Calculated properties

## In2Cu [R-3m]
r²SCAN results
E_f: 0.15 eV atom⁻¹

## Sn2InN [R3m]
HSE06 results
volume per atom: 21.0 Å³/atom

## ZnCuSr2O4 [P4/mmm], +1% equibiaxial strain in (001)
r2SCAN+D4 results
volume per atom: 15.9 Å³/atom

## RbTcF6 [Fm-3m]
SevenNet-0 (machine-learned potential) results
lowest zone-centre optic mode frequency (negative when imaginary): 28.95 cm^-1

## Ga3Ru2Ca [P6/mmm]
PBEsol results
E_f: -0.34 eV atom⁻¹

## Ge4Si3C [P3m1]
PBEsol results
near-Fermi-level density of states (DOS, window half-width ≈ 0.2 eV): 0.097 states/eV per atom

## PdAuZn10 [C2/m]
r²SCAN results
lowest zone-centre optic mode frequency (negative when imaginary): 49.88 cm^-1

## AgAlTe2 [R-3m]
PBEsol results
volume per atom: 29.2 Å³/atom
lab value: AgAlTe2 (I-42d): volume 29.31 Å³/atom (diffraction)

## ordered HfSnSe2.5S1.5 [Cm]
PET-OMat-S+D3(BJ) (machine-learned potential) results
G_VRH: 21.17 GPa
Young's modulus E in the Hill approximation: 53.17 GPa
maximum zone-centre phonon frequency ω_max of the modelled cell: 308.9 cm^-1
mixing energy relative to HfSnS4 and HfSnSe4 in the P3m1 structure: -3.295 meV per atom
polycrystalline Poisson's ratio ν (Hill average): 0.256

## ordered In0.4Ga0.2Al0.4P [I-4m2], [110]–[001] shear strain: +0.75%
HSE06 results
calculated direct gap Eg,dir: 2.221 eV

## AgSrPO4 [Cmcm]
PBEsol results
static relative permittivity: 10.1

## Rh3BaGe2 [P6/mmm]
PBEsol results
elastic constant C44: 78.06 GPa
direction-averaged ωp: 4.339 eV
basal-plane Drude plasma energy ħω_p: 2.714 eV
c-axis Drude plasma frequency: 6.462 eV
direction-averaged ρλ: 18.36 10⁻¹⁶ Ω m²
basal-plane ρλ: 36.87 10⁻¹⁶ Ω m²